tetragonal zinc monoselenide (ZnSe) (P4/nmm), (001) biaxial strain, ε = +3% / HSE06+D3(BJ) / theoretical smallest direct gap 2.129 eV; vs measured: unstrained ZnSe (zincblende, F-43m): band gap = 2.7 eV (298 K)
orthorhombic ZrHfO4 (Pnc2), using the ZrTiO4 cell parameters / DFT (PBE) / theoretical smallest direct gap 4.615 eV
InCl (Cmcm), +2.4% uniaxial strain along [010] / HSE06@PBE / theoretical smallest direct gap 1.544 eV
orthorhombic Cd4HgTe5 (Imm2), +1% uniaxial deformation along [100] / SCAN / theoretical smallest direct gap 0.475 eV; vs measured: unstrained Cd4HgTe5 (alloy, F-43m): band gap = 1.05 eV (300 K, optical transmission)
cubic perovskite lead hafnium oxide / r2SCAN+rVV10 / theoretical smallest direct gap 2.874 eV; vs measured: PbHfO3 (perovskite, Pbam): band gap = 3.4 eV (optical measurement)
Sb4S3SeTe2, sheet, ΔL/L0 = +2.4% along the in-plane direction orthogonal to a shortest lattice vector, other dimensions clamped / PBE+D3(BJ) / theoretical smallest direct gap 1.053 eV
SiCO4 (Cmmm) / r2SCAN+rVV10 / theoretical smallest direct gap 2.790 eV
In2TeO3 (Pma2), on the lattice of Hg2TeO3 / rVV10 (remark: doubtful: the gap is so narrow that the bands may be crossed or inverted) / theoretical smallest direct gap 0.030 eV
monoclinic Sc2TaNbO8 (P2) / GW (G0W0 from PBE) / theoretical smallest direct gap 5.418 eV
MgZn3O4 (Cm), +4.5% biaxial strain in the (001) plane, other dimensions held / PBE0@PBE / theoretical smallest direct gap 3.352 eV; vs measured: Mg0.25Zn0.75O (alloy, wurtzite, P63mc): band gap = 3.8 eV (film, 300 K, optical absorption)
cubic aluminium arsenide (AlAs) (F-43m), using the AlP cell parameters / PBE+D3 / theoretical smallest direct gap 2.842 eV; vs measured: unstrained AlAs (F-43m): smallest direct gap = 3.1 eV (0 K, at zone centre)
orthorhombic Sr2HfZrO6 (Pmm2) / PBE0@PBE / theoretical smallest direct gap 6.450 eV
CsCu2Br3 (Cmcm), on the lattice of CsCu2I3 / PBEsol0 / theoretical smallest direct gap 3.552 eV
Ge3Si3P4As2, sheet, +4% biaxial strain in its plane / HSE06@PBE / theoretical smallest direct gap 2.227 eV
orthorhombic CaMgF4 (Cmmm), +1.2% uniaxial deformation along [100] / DFT (PBEsol) / theoretical smallest direct gap 6.719 eV
trigonal Hf2ZrS3Se3 (P3m1), (0001) biaxial strain, ε = +0.75% / r2SCANh / theoretical smallest direct gap 1.932 eV
gamma-gallium monoselenide (R3m) / PBE+D3 / theoretical smallest direct gap 0.796 eV; vs measured: band gap = 2.1 eV (Photoluminescence)
tetragonal AlGaAs2 (P-4m2), using the AlGaP2 cell parameters / PBE0@PBE / theoretical smallest direct gap 2.556 eV
Hf3ZrO8 (Amm2), -2% uniaxial strain along [001] / HSE06@PBE / theoretical smallest direct gap 6.327 eV
orthorhombic Ga4AlAs4Sb (Imm2), uniaxially strained by -3.6% along [001], zero transverse strain / r2SCAN meta-GGA / theoretical smallest direct gap 0.735 eV
monoclinic Ge5SiN8 (Pm) / r2SCAN0 / theoretical smallest direct gap 4.820 eV
YTaO4 (P-4m2) / WC / theoretical smallest direct gap 2.783 eV; vs measured: YTaO4 (C2/c): band gap = 5.0 eV (transmittance)
InGaN2 (R3m) / HSE06 hybrid DFT / theoretical smallest direct gap 1.247 eV; vs measured: In0.5Ga0.5N (alloy, wurtzite, P63mc): band gap = 1.75 eV (film, 295 K, optical absorption)
MoSi2-type OsAl2 / GW (G0W0 from PBE) / theoretical smallest direct gap 1.750 eV
RbKCl2 (P4/mmm), -1.6% uniaxial strain along [001] / PBE0 / theoretical smallest direct gap 7.004 eV
tetragonal Cd2SeTe (P-4m2), (001) biaxial strain, ε = -1.6% / mBJ / theoretical smallest direct gap 1.637 eV
NbWReS6, sheet, isotropic in-plane strain of +3.6% / HSE06@PBE / theoretical smallest direct gap 1.611 eV
Hf4S3Te3Se2, sheet, +2% biaxial strain in its plane / HSE06 hybrid DFT / theoretical smallest direct gap 0.631 eV
β-BiI (C2/m), +1% uniaxial strain along [100] / HSE06@PBE / theoretical smallest direct gap 0.969 eV; vs measured: BiI (C2/m): band gap = 0.12 eV (at 316 K, by angle-resolved photoemission, on a single crystal)
WSSe, sheet, isotropic in-plane strain of -1% / GLLB-SC / theoretical smallest direct gap 2.450 eV
SnOSe (Cm) / HSE06@PBE (remark: doubtful: the step to a band edge, which was taken from another method's bands, may not hold here) / theoretical smallest direct gap 0.411 eV
trigonal SiGe (P3m1) / B3PW91 / theoretical smallest direct gap 1.888 eV